* MoSi2-type Zr$_2$Pd (#139): r²SCAN volume 20.0 Å³/atom [lab value: volume = 19.87 Å³/atom (diffraction)]